First-principles data

[DFT-LDA] BaCa3O12 (C2): directional harmonic mean hole mass ⟨1/mh*⟩⁻¹ = 2.477 m₀
[MACE-MPA-0+D3(BJ) (machine-learned potential)] RbErS₂ (R3̄m): V/N = 26.2 Å^3/atom; vs expt.: volume = 26.67 Å³/atom (293 K, diffraction)